Simulation summary

ordered Hf₀.₅Zr₀.₅N in P4/mmm, no. 123 | PBEsol (remark: without LO-TO splitting) | highest-frequency Γ mode without LO–TO splitting 526 cm-1
Sb₂Te₃, 2D sheet, both in-plane lattice constants changed by -0.5% | PBE (remark: without LO-TO splitting) | highest-frequency Γ mode without LO–TO splitting 172 cm-1
Mn₃CoCu₂Al₆ in P4/mmm, no. 123 | SevenNet-0 (machine-learned potential) (remark: without LO-TO splitting) | highest-frequency Γ mode without LO–TO splitting 359 cm-1
CdCuPF in P-6m2, no. 187 | PET-MAD-S 1.6 (machine-learned potential) (remark: without LO-TO splitting) | highest-frequency Γ mode without LO–TO splitting 333 cm-1
CdPbSeTe in Pmm2, no. 25, in the CdHgSeTe lattice | PBE (remark: without LO-TO splitting) | highest-frequency Γ mode without LO–TO splitting 197 cm-1
trigonal K₁.₅Na₀.₅CrO₄ | PBE (remark: without LO-TO splitting) | highest-frequency Γ mode without LO–TO splitting 959 cm-1; vs experiment: highest zone-centre phonon = 943.5 cm⁻¹ (powder, 297 K, infrared absorption)
CuGaAl in F-43m, no. 216 | PBE (remark: without LO-TO splitting) | highest-frequency Γ mode without LO–TO splitting 249 cm-1
Co₂NiCu in I4/mmm, no. 139 | MACE-MPA-0 (machine-learned potential) (remark: without LO-TO splitting) | highest-frequency Γ mode without LO–TO splitting 243 cm-1
SrCuOSe in Cmcm | MACE-MPA-0 (machine-learned potential) (remark: without LO-TO splitting) | highest-frequency Γ mode without LO–TO splitting 477 cm-1
1T-HfSe₂ in P-3m1, no. 164, +3% biaxial strain parallel to (0001) | rev-vdW-DF2 (remark: without LO-TO splitting) | highest-frequency Γ mode without LO–TO splitting 198 cm-1
AlIn2GaN4 in Cm | PBE (remark: without LO-TO splitting) | highest-frequency Γ mode without LO–TO splitting 665 cm-1
c-BN | r²SCAN (remark: without LO-TO splitting) | highest-frequency Γ mode without LO–TO splitting 1043 cm-1; vs experiment: highest zone-centre phonon = 1056 cm⁻¹ (zinc blende (cubic), Raman scattering)
LaCd₄ in I4/mmm, no. 139 | LDA (remark: without LO-TO splitting) | highest-frequency Γ mode without LO–TO splitting 181 cm-1
zinc-blende BeSe in F-43m, no. 216 | LDA (remark: without LO-TO splitting) | highest-frequency Γ mode without LO–TO splitting 523 cm-1; vs experiment: BeSe (F-43m): highest zone-centre phonon = 501 cm⁻¹ (film, Raman scattering)
ordered Cd₀.₅Zn₀.₅S₀.₅Se₀.₅ in P3m1, no. 156, -1.2% biaxial strain parallel to (0001) | PBE (remark: without LO-TO splitting) | highest-frequency Γ mode without LO–TO splitting 285 cm-1
SnSSe in P6₃mc, no. 186 | PBE+D3(BJ) (remark: without LO-TO splitting) | highest-frequency Γ mode without LO–TO splitting 281 cm-1
TiVO₄ in Pc, no. 7 | PET-OMat-S (machine-learned potential) (remark: without LO-TO splitting) | highest-frequency Γ mode without LO–TO splitting 755 cm-1
ZrGe₂SiO₈ in Cmm2, no. 35 | PBEsol (remark: without LO-TO splitting) | highest-frequency Γ mode without LO–TO splitting 847 cm-1
YGa₂AlN₄ in Pm, no. 6 | PET-OMAD-S (machine-learned potential) (remark: without LO-TO splitting) | highest-frequency Γ mode without LO–TO splitting 724 cm-1
Nb₂WTaO₈ in Pmmm, no. 47 | PET-OMat-S (machine-learned potential) (remark: doubtful: it relaxed to a cell whose proportions differ from the given one's by over 8%; without LO-TO splitting) | highest-frequency Γ mode without LO–TO splitting 702 cm-1
ReAg in Pm-3m, no. 221 | PET-OMat-S (machine-learned potential) (remark: without LO-TO splitting) | highest-frequency Γ mode without LO–TO splitting 194 cm-1
CrOCl, 2D sheet | MACE-MPA-0 (machine-learned potential) (remark: without LO-TO splitting) | highest-frequency Γ mode without LO–TO splitting 504 cm-1
ZB GaAs | PBEsol (remark: without LO-TO splitting) | highest-frequency Γ mode without LO–TO splitting 263 cm-1; vs experiment: highest zone-centre phonon = 267.5 cm⁻¹ (zone-centre TO phonon)
MgZn in Pmma | BLYP (remark: without LO-TO splitting) | highest-frequency Γ mode without LO–TO splitting 252 cm-1